First-principles data

compound & symmetry & functional & volume [Å³ per atom] & expt. \\
\hline
Cs₂F₆Si & Fm3̄m, #225 & r2SCAN & 19.4 & volume = 19.52 Å³/atom (diffraction) \\
Mg₂SSe & P4/mmm, #123 & r2SCAN & 19.0 & - \\
wurtzite InP & P6₃mc, #186 & PET-OMAD-S (machine-learned potential) & 25.4 & InP (F-43m): volume = 25.27 Å³/atom (diffraction) \\
ClI₅Mg₃ & P31m, #157 & rev-vdW-DF2 & 32.7 & - \\